r²SCAN gives rubidium ferrite (space group P2₁2₁2₁) a largest atomic moment of 3.48 μB, a magnetisation of 0.00 T and a lead of parallel spins over the best other order of -472 meV per magnetic atom. Experimentally, RbFeO2 (Pbca) has an ordered moment of 3.925 μB (for Fe, neutron powder diffraction).
r2SCAN+rVV10 gives Zn₃Li₂NaP₃ (space group R3m) (treated as non-magnetic) a volume of 15.8 Å³/atom.
PBEsol+DMFT at 600 K, paramagnetic gives FeLi₂O₃ (space group C2/m) (double counting: following, kelvin: 600) a gap of the paramagnet by DMFT of 0.9 eV, a paramagnet's largest lasting local moment along one axis by DMFT of 3.8 μB and a largest instantaneous local moment along one axis by DMFT of 3.92 μB.
PBE gives vanadium antimonide (space group Cmcm) a magnetic moment of 0.00 μB/atom.
PBE gives InBa₂O₃Cl (space group P4/nmm) a density of 5.65 g/cm³, an energy above competing phases of -27 meV/atom and a cohesive energy of 4.70 eV/atom.
r2SCAN+U predicts that NiZnK₂F₆ (space group P4/mmm) has a formation energy of -2.76 eV/atom.
r²SCAN gives NiHgRb₂F₆ (space group Fm3̄m) a density of 5.73 g/cm³, an energy above competing phases of -6 meV/atom and a cohesive energy of 3.59 eV/atom.
HSE06 gives wurtsalt ZnZrN2 (space group P3m1) a calculated band gap of 3.25 eV.
r²SCAN predicts that titanium(III) sulfide (space group R3̄c) has a density of 3.57 g/cm³, an energy above competing phases of 64 meV/atom, a cohesive energy of 5.22 eV/atom and a states at Fermi level of 0.61 per eV per atom. In experiments on Ti2S3 (phase not stated), the density is 3.52 g/cm³.
r2SCAN+rVV10 gives massicot (lead(II) oxide) a density of 9.64 g/cm³, an energy above competing phases of -193 meV/atom and a cohesive energy of 4.24 eV/atom. Experiment gives it a density of 9.641 g/cm³ (massicot (β), X-ray density) and a cohesive energy of 3.4134 eV per atom (yellow, 0 K).
r2SCAN+rVV10 predicts that caesium oxide (space group Pnnm) has a magnetic moment of 0.00 μB/atom.
r²SCAN gives AuBaRbO₂ (space group Cmmm) a calculated least direct gap of 1.41 eV.